DFT results

tungsten sulfoselenide (WSeS) (P-6m2), -2.25% [11-20] uniaxial strain
functional: PBE+D3(BJ)
lattice constant c: 25.02 Å
density ρ: 8.908 g/cm³
nearest-neighbor distance averaged over all atoms: 2.451 Å
smallest first-neighbour distance of sulfur: 2.401 Å
distance from sulfur to the furthest atom in its first coordination sphere: 2.426 Å
⟨ε_⊥⟩: 0.363 %

AlGa3AsP3 (R3m)
functional: GW (G₀W₀@PBEsol)
theoretical E_g (direct): 1.714 eV

Tl6Ti2VF18 (P-3m1)
functional: PBE+U
theoretical gap between occupied and unoccupied bands at the sampled k-points (may overestimate the band gap, reported as 0 below 0.1 eV): 1.98 eV

zincblende indium arsenide (F-43m), -1% [001] uniaxial strain
functional: PBE+D3(BJ)+SOC
volume per atom: 29.0 Å3/atom
experiment: unstrained InAs (F-43m): volume 27.79 Å³/atom (diffraction)

ReSSe (P-3m1)
functional: PBE+D3(BJ)
lowest zone-centre optic mode frequency (negative when imaginary): 24.65 cm^-1

Sn3Ge2 (P4/mbm)
functional: r2SCAN meta-GGA
volume per atom: 24.0 Å3/atom

GaSb, sheet
functional: DFT (PBEsol)
remark: doubtful
density of states N(E) averaged over approximately E_F ± 0.2 eV: 0.152 states/eV per atom

scandium nitride (ScN) (P6_3/mmc), -0.75% (0001) biaxial strain
functional: DFT-LDA
volume per atom: 12.7 Å3/atom
experiment: unstrained ScN (Fm-3m): volume 11.46 Å³/atom (diffraction)

Sc3AlN4 (Cmmm), -1.6% (001) biaxial strain
functional: PET-OMAD-S (machine-learned potential)
volume per atom: 10.2 Å3/atom

Rb3CrBr6 (I4/mmm), under an applied pressure of 4 GPa
functional: DFT (PBEsol)
theoretical E_gap: 1.27 eV

iron monosilicide (FeSi) (P6_3/mmc), initialized in the NiAs-type phase
functional: r2SCAN meta-GGA
theoretical E_gap: 0.00 eV
experiment: FeSi (cubic, P213): band gap 0.06 eV (approximate, below 100 K; gap closes at higher temperature)

SnSiO4 (C2), +1.5% (100) biaxial strain
functional: vdW-DF-cx
conduction-band effective mass: 0.68 m0

GeSi3O8 (Immm), at 8 GPa
functional: DFT (PBEsol)
lowest zone-centre optic mode frequency (negative when imaginary): 187.4 cm^-1

Sn3SiO8 (Immm)
functional: DFT (PBE)
volume per atom: 11.4 Å3/atom

InTe (Fm-3m)
functional: DFT (PBEsol)
cell length a: 6.161 Å
density ρ: 6.885 g/cm³
nearest-neighbor distance averaged over all atoms: 3.081 Å
smallest first-neighbour distance of indium: 3.081 Å
distance from indium to the furthest atom in its first coordination sphere: 3.081 Å
experiment: a = 6.16 Å (NaCl type, made at high pressure and temperature); InTe (tetragonal, I4/mcm): density 6.29 g/cm³

HgZnSnS4 (I-4), -4.5% [110] uniaxial strain
functional: PET-OMat-S (machine-learned potential)
volume per atom: 24.9 Å3/atom